First-principles data

We ran LDA on C14H8Fe2N6O4S4 (P-1) (external pressure of 4 GPa) and found that its maximum site-projected spin moment is 1.567 μB.
When CrTi2 (I4/mmm) (ε_biax = +3% in the (001) plane) is calculated with LDA (VWN), the density of states N(E) averaged over approximately EF ± 0.2 eV is 1.861 states/eV per atom and the mean Fermi speed is 2.226 10⁵ m/s.
We ran PBEsol on As2BiGa4N (R3m) and found that its density of states N(E) averaged over approximately EF ± 0.2 eV is 0.170 states/eV per atom.
We ran HSE06 on NpH3 (P-3m1) (remark: doubtful: the result may have an error that comes from the set-up or the analysis) and found that its maximum site-projected spin moment is 2.801 μB.
We ran PBEsol on KNbS3 (Amm2) (ε = -3.6% along [001], all other strain components zero) and found that its axial stress under uniaxial loading (tensile positive) is -2.462 GPa.
We ran TPSSh on beta1-potassium hexafluorouranate(IV) and found that its average volume per atom is 15.7 Å^3/atom. Measurements on it find a volume of 15.49 Å³/atom (diffraction).
We ran optPBE-vdW on Au2Bi2SbSn (Cm) (external pressure of 3 GPa) (remark: doubtful: the k-mesh, or the interpolation on it, may be too coarse) and found that its density of states N(E) averaged over approximately EF ± 0.2 eV is 0.346 states/eV per atom.
We ran r²SCAN on Ir3Mo2Ni3 (P-6m2) and found that its formation enthalpy is -0.20 eV atom⁻¹.
We ran r²SCAN on MgCu3 (Pmmn) and found that its average volume per atom is 13.0 Å^3/atom.
When Nb2CoCu (I4/mmm) (+3% uniaxial strain along [110]) is calculated with PBEsol, the density of states N(E) averaged over approximately EF ± 0.2 eV is 0.973 states/eV per atom, the E(ε) − E(0) is 8.794 meV/atom and the axial stress under uniaxial loading (tensile positive) is 6.144 GPa.
We ran PBEsol on chalcopyrite zinc silicon phosphide and found that its formation enthalpy is -0.31 eV atom⁻¹. Measurements on it find a formation enthalpy of -123.9 kJ/mol, or -0.321 eV/atom.
When HfN5Zr4 (I4/mmm) (ε_biax = +2.4% in the (001) plane) is calculated with LDA, the computed bandgap energy is 0.00 eV.
When C5TaZr4 (I4/m) is calculated with PET-OMat-S (machine-learned potential), the elastic tensor component C44 is 150.8 GPa, the Poisson's ratio (Voigt–Reuss–Hill average) is 0.214, the polycrystalline P-wave velocity is 7.596 km/s, the transverse wave speed cT in a polycrystalline solid is 4.582 km/s and the Debye characteristic temperature from elastic data is 647.8 K.
We ran LDA on O2Y3 (R-3m) (remark: doubtful: it includes the strain energy of another functional's geometry) and found that its formation enthalpy is -2.57 eV atom⁻¹.
When AlGa3Mg2Pt4 (C2) is calculated with PET-OMAD-S (machine-learned potential), the transverse wave speed cT in a polycrystalline solid is 1.630 km/s and the Debye characteristic temperature from elastic data is 215.3 K.
When Cs6OSe2 (P-3m1) is calculated with PBEsol, the formation enthalpy is -1.08 eV atom⁻¹.